Q: What does LAK give for Ti₂VCu₃ intermetallic (P3m1, No. 156) (at 6 GPa)?
A: The near-Fermi-level density of states (DOS, window half-width ≈ 0.2 eV) is 0.736 states/eV per atom.

Task: estimate the RPBE result for FePt₃ intermetallic (P4/mmm, No. 123) (at 4.5 GPa).
Answer: magnetic moment per atom 0.0 μB per atom
In the lab, FePt3 (disordered fcc, Fm-3m) at ambient pressure shows a saturation moment per atom of 1 μB (disordered by cold working, low temperature).

Task: estimate the optB88-vdW result for Ag₅Cu₂Al₅ intermetallic (P3m1, No. 156) (remark: doubtful).
Answer: near-Fermi-level density of states (DOS, window half-width ≈ 0.4 eV) 0.349 states/eV per atom

Q: What does DFT (PBEsol) give for ZrTiO₄ (zirconium titanium oxide) (Cmmm, No. 65) ((100) in-plane biaxial strain of -1.6%)?
A: The E_strain is 10.55 meV/atom and the average of the two in-plane principal stresses (tension taken as positive) is -9.070 GPa.

Q: What does r2SCAN meta-GGA give for Zr₂Nb₃C₂N₃ (R3m, No. 160) (at 3 GPa)?
A: The atomic volume is 11 Å3/atom.

Task: estimate the GLLB-SC result for Al4Sb3P (P-43m) (+1% uniaxial strain along [111]).
Answer: directionally averaged hole effective mass (harmonic mean) 0.243 m_0

Q: What does PBE+D3(BJ) give for W4S3Se5 (P3m1) (+2% biaxial strain in the (0001) plane)?
A: The cell parameter a is 3.296 Å, the c-axis length is 24.89 Å, the ρ is 8.697 g/cm³, the nearest-neighbor distance averaged over all atoms is 2.486 Å, the shortest bond length from Se to its first coordination sphere is 2.538 Å and the maximum first-shell bond length around selenium is 2.547 Å.

Task: estimate the DFT (PBEsol) result for MgZn₃O₄ (magnesium zinc oxide) (Pmm2, No. 25) (at 10 GPa) (remark: doubtful).
Answer: direction-averaged optical dielectric constant 4.314 and orientationally averaged refractive index in the long-wavelength limit 2.077

Task: estimate the CHGNet 0.3.0 (machine-learned potential) result for Pt₅NiSi₃ (platinum nickel silicide) (Amm2, No. 38) ((001) in-plane biaxial strain of -1%) (remark: doubtful: it relaxed to a cell whose proportions differ from the given one's by over 8%).
Answer: atomic volume 15 Å3/atom

Q: What does SevenNet-l3i5 (machine-learned potential) give for MnCoPdNi intermetallic (Pmm2, No. 25) ((010) in-plane biaxial strain of +2%) (remark: doubtful: it relaxed to a cell whose proportions differ from the given one's by over 8%)?
A: The atomic volume is 12 Å3/atom.

Task: estimate the PBE+SOC result for PtAu3 (Pm-3m) (on the lattice of Ru3Pt) (remark: doubtful).
Answer: near-Fermi-level density of states (DOS, window half-width ≈ 0.2 eV) 0.385 states/eV per atom and Fermi-surface average of v_F 7.369 10⁵ m/s

Q: What does r2SCAN meta-GGA give for anatase TiO₂ ((001) in-plane biaxial strain of -1.5%)?
A: The E_strain is 4.761 meV/atom and the average of the two in-plane principal stresses (tension taken as positive) is -4.410 GPa.

Q: What does DFT (PBEsol) give for HfTi₃O₈ (hafnium titanium oxide) (P4̄m2, No. 115)?
A: The min. optical phonon freq. at Γ (imag. as negative) is -119.8 cm^-1 and the direction-averaged optical dielectric constant is 7.444.

Q: What does DFT (PBEsol) give for Cs₂PtC₂ (cesium platinum carbide) (P3̄m1, No. 164) ([0001] axis strained uniaxially by +4.5%)?
A: The atomic volume is 29 Å3/atom.
Measurements on unstrained Cs2PtC2 (P-3m1) find a volume of 28.71 Å³/atom (diffraction).

Task: estimate the PBEsol+U result for MgTiO3 (R3m).
Answer: electron band mass 0.42 m_0

Task: estimate the PBE+D3(BJ) result for MgZnS10 (C2/m).
Answer: atomic volume 22 Å3/atom